Simulation summary

Q: What does PBEsol give for the (11-20) facet of rhombohedral TiMoC2 in No. 166 (film 7.6 angstroms in thickness)?
A: The D(E) averaged from about 0.2 eV below to about 0.2 eV above EF is 0.563 states/eV per atom.

Task: estimate the r2SCAN result for BiOBr in Pnma.
Answer: average volume per atom 22 Å3/atom
As measured, BiOBr (P4/nmm) has a volume of 20.64 Å³/atom (diffraction).

Task: estimate the PBE result for the (110) surface of TiAuAg2 in P4/mmm (9.5 Å film) (remark: doubtful: it includes the strain energy of another functional's geometry).
Answer: surface formation energy 1.0 J/m2

Q: What does revPBE give for a neutral Sn-on-Se antisite in SnCdSeTe in R3m (28-atom cell)?
A: The D(E) averaged from about 0.4 eV below to about 0.4 eV above EF is 0.230 states/eV per atom.

Task: estimate the PET-OMAD-S (machine-learned potential) result for rhombohedral GeSb2Se4 in No. 166 (remark: doubtful: it relaxed to a cell whose proportions differ from the given one's by over 8%).
Answer: average volume per atom 24 Å3/atom

Q: What does r2SCAN give for an ultrathin sheet of Sn2GeSe6 (remark: doubtful: it includes the strain energy of another functional's geometry)?
A: The E_f is -0.3 eV atom⁻¹.

Task: estimate the HSE06@PBE result for an ultrathin sheet of monoclinic ordered W0.5Mo0.5SSe in No. 6 (2-layer slab).
Answer: calculated smallest valence-to-conduction band gap at the same k-point 1.630 eV
When W0.5Mo0.5SSe (alloy, P63/mmc) is measured, the optical gap is 1.74 eV (nanostructure, UV-Vis absorbance).

Q: What does PET-OMat-S (machine-learned potential) give for a neutral native nitrogen interstitial in hexagonal HfNbCN in No. 187 (32-atom supercell, elemental reference states)?
A: The formation enthalpy is 2.7 eV.

Task: estimate the PBEsol result for the (001) facet of white tin (tin) (film 6.3 angstroms in thickness).
Answer: surface formation energy 0.5 J/m2
Experiment gives Sn (I41/amd) a mean surface energy of 0.685 J/m² (solid-vapour, at the melting point).

Task: estimate the CHGNet 0.3.0 (machine-learned potential) result for the (001) facet of α-cristobalite silicon dioxide (film 7.1 angstroms in thickness).
Answer: surface formation energy 1.9 J/m2
Measurements on SiO2 (phase not stated) find a mean surface energy of 0.287 J/m² (surface free energy in vacuo).

Task: estimate the RPBE result for the (11-20) surface of hexagonal-diamond Ge in P63/mmc (12.2 Å film, hydrogen-capped).
Answer: E_vac − E_CBM 3.3 eV

Q: What does PBEsol give for YScIn2N4 in Pmm2?
A: The isotropic shear modulus μ (Hill approximation) is 99.91 GPa, the Young's modulus E in the Hill approximation is 253.1 GPa, the Poisson's ratio (Voigt–Reuss–Hill average) is 0.266, the longitudinal wave speed cL in a polycrystal is 6.756 km/s, the polycrystalline transverse sound velocity is 3.812 km/s and the elastic-constant Debye temperature TD is 541.6 K.